DFT results

When gray tin (Sn) is calculated with PBEsol, the volume is 34.8 Å³/atom. Measurements on it find a volume of 34.19 Å³/atom (diffraction).